DFT results

Formula & Symmetry & System & Functional & Calculated bandgap [eV] & lab value \\
\hline
tetragonal La$_{4}$Zn & I4/mmm, #139 & - & GGA-PBEsol & 0.0 & - \\
trigonal SrAl$_{2}$C$_{2}$ & P$\bar{3}$m1, #164 & - & Hartree-Fock & 6.9 & - \\
Nb$_{2}$GaC MAX phase & P6$_{3}$/mmc, #194 & biaxial ε$_{∥}$ = +1.5%, (0001) plane & mBEEF & 0.0 & - \\
tetragonal SnHg$_{2}$ZnTe$_{4}$ & P$\bar{4}$m2, #115 & - & HISS+SOC & 0.4 & - \\
Li2CaI4 & C2/m & - & r²SCAN & 4.4 & - \\
rhombohedral Rb$_{2}$HfCl$_{6}$ & R$\bar{3}$, #148 & - & HSE06 & 5.1 & - \\
InGa4AsSb4 & R3m & - & SCAN & 0.0 & - \\
orthorhombic RuAl$_{2}$ & Pnma, #62 & - & PBEsol+DMFT & 0.0 & RuAl2 (Fddd): band gap = 0.3 eV (polycrystal, 95% dense, Arrhenius fit of resistivity above 500 K) \\
orthorhombic RbBeCl$_{3}$ & Cmc2$_{1}$, #36 & - & TASK & 8.9 & - \\
tetragonal BaInGa$_{3}$ & I$\bar{4}$m2, #119 & biaxial ε$_{∥}$ = +3%, (001) plane & HSE06 & 0.0 & - \\
cubic HfTi$_{3}$CN$_{3}$ & Pm$\bar{3}$m, #221 & constrained to the HfZr$_{3}$CN$_{3}$ lattice & HSE03 & 0.0 & - \\
monoclinic NiAuBi$_{3}$ & P2$_{1}$/m, #11 & - & HISS & 0.0 & - \\
trigonal Na$_{2}$HfAs$_{2}$ & P$\bar{3}$m1, #164 & - & HSE06 & 0.5 & - \\
HgIn4As4S & R3m & on the lattice of HgIn4P4S & GGA-PBEsol & 0.0 & - \\
orthorhombic La$_{2}$Au$_{3}$Cu & Pmm2, #25 & - & vdW-DF-C09 & 0.0 & - \\
orthorhombic Ga$_{5}$Al$_{3}$Sb$_{4}$As$_{4}$ & Amm2, #38 & - & HSE06 & 0.9 & - \\